At the PET-OMat-S (machine-learned potential) level, hexagonal InS (P63/mmc) (initialized in the NiAs-type phase) (remark: doubtful: it includes the strain energy of another functional's geometry) shows a formation energy per atom of -0.3 eV per atom. When InS (Pnnm) is measured, the formation enthalpy is -138.1 kJ/mol (298.15 K).

At the GFN1-xTB (tight binding) level, monoclinic WMo2ReS8 (Cm) (uniaxial [010] strain of -4.5%, laterally clamped) (remark: doubtful: it relaxed to a cell whose proportions differ from the given one's by over 8%) shows a mean density of states in a window of roughly ±0.4 eV centred on E_F of 0.237 states/eV per atom, an energy difference ΔE with respect to the unstrained lattice of 16.50 meV atom⁻¹ and a tension-positive uniaxial stress of -6.551 GPa.

At the DFT-PBE level, Pt3PdGeSi3 (Pm) shows an a-axis lattice constant of 5.689 Å, a b of 3.621 Å, a c lattice constant of 6.100 Å, a ρ_calc of 11.21 g/cm3, a ⟨d_NN⟩ of 2.461 Å and an angle β between the conventional lattice vectors a and c of 90.13 °.

According to PBEsol+D3(BJ)-ATM, tetragonal ZnSe (P4/nmm) (+1.5% (001) biaxial strain) has an energy difference ΔE with respect to the unstrained lattice of 2.033 meV atom⁻¹ and a mean biaxial stress (tension positive) of 1.052 GPa.

At the DFT-PBEsol level, a sheet of GeSSe (remark: doubtful: the gap is so narrow that the bands may be crossed or inverted) shows a calculated band gap of 0.0 eV.

According to CHGNet 0.3.0 (machine-learned potential), cubic LaAlO3 (+1.6% (001) biaxial strain) has a mean atomic volume of 11 Å³ per atom. As measured, unstrained LaAlO3 (Pm-3m) has a volume of 11.08 Å³/atom (diffraction).

According to PW91, trigonal BaTiCO (P3m1) has a mean atomic volume of 19 Å³ per atom.

According to DFT-PBEsol, monoclinic Mg3ZnS4 (C2/m) (-1.2% (010) biaxial strain) has a CBM effective mass of 0.33 m_e.

According to RPBE, trigonal InAl2As3 (P3m1) has a mean atomic volume of 26 Å³ per atom.

According to DFT (LDA), tetragonal InTe (I4/mcm) has a frequency of the lowest Γ-point optical mode (negative values denote imaginary frequencies) of 17.33 cm⁻¹.

At the GFN1-xTB (tight binding) level, rock-salt InN (uniaxial [001] strain of +1.6%, laterally clamped) (remark: without LO-TO splitting) shows a highest-frequency Γ mode without LO–TO splitting of 261 cm⁻¹. Experiment gives InN (F-43m) a highest zone-centre phonon of 457 cm⁻¹ (film, Raman scattering).

At the SevenNet-l3i5 (machine-learned potential) level, tetragonal SrCeCuO4 (I4mm) (remark: without LO-TO splitting) shows a highest-frequency Γ mode without LO–TO splitting of 632 cm⁻¹.

At the r2SCAN+rVV10 level, β-H2NiO2 (relaxed from P-3m1) shows a mean atomic volume of 7 Å³ per atom. Experimentally, it has a volume of 7.80 Å³/atom (293 K, diffraction).

According to PET-OMat-S (machine-learned potential), tetragonal Mg4S2TeSe (P-4m2) has a formation energy per atom of -1.2 eV per atom.

According to DFT (LDA), rhombohedral MgZrBi2 (R-3m) (-0.5% axial strain in the [0001] direction) has a mean density of states in a window of roughly ±0.2 eV centred on E_F of 0.428 states/eV per atom and a ⟨v_F⟩ of 4.855 10⁵ m/s.

According to PET-OMat-S (machine-learned potential), monoclinic Si5GeP8 (Pm) has a frequency of the lowest Γ-point optical mode (negative values denote imaginary frequencies) of -142.8 cm⁻¹.

At the BLYP level, wurtzite InSb shows a bulk elastic modulus of 29 GPa. Experiment gives InSb (F-43m) a bulk modulus of 48.31 GPa.

According to revTPSS, rhombohedral InGa2AlO6 (R3) has a mean atomic volume of 10 Å³ per atom.

According to GFN1-xTB (tight binding), trigonal Mo2S3Se (P3m1) (remark: doubtful: it relaxed to a cell whose proportions differ from the given one's by over 8%) has a CBM effective mass of 0.81 m_e.

At the revPBE level, orthorhombic AlTaNbMo3 (Cmm2) shows a mean density of states in a window of roughly ±0.2 eV centred on E_F of 0.500 states/eV per atom.

According to RPBE, Pb2SnSe3 (P-3m1) has a Voigt–Reuss–Hill shear modulus of 26.47 GPa, an E_Hill of 66.16 GPa, an elastic stiffness c11 of 78.16 GPa, an elastic stiffness c12 of 23.11 GPa and an elastic stiffness c13 of 31.55 GPa.

At the DFT-PBE level, pyrochlore AgTaO3 (Fd-3m) (+1.2% biaxial strain in the (110) plane) shows a mean atomic volume of 15 Å³ per atom. In the lab, unstrained AgTaO3 (R3c) shows a volume of 12.10 Å³/atom (diffraction).

At the DFT-PBEsol level, tetragonal CaZn3O4 (I-42m) (-0.5% axial strain in the [100] direction) shows a CBM effective mass of 0.26 m_e.

According to DFT-PBEsol, tetragonal Ba2HfPbO6 (P4/mmm) has a ρ_calc of 8.377 g/cm3, a ⟨d_NN⟩ of 2.260 Å, an a-axis lattice constant of 4.220 Å, a c lattice constant of 8.420 Å and an average nearest-neighbor distance at the 4-coordinate Hf site of 2.075 Å.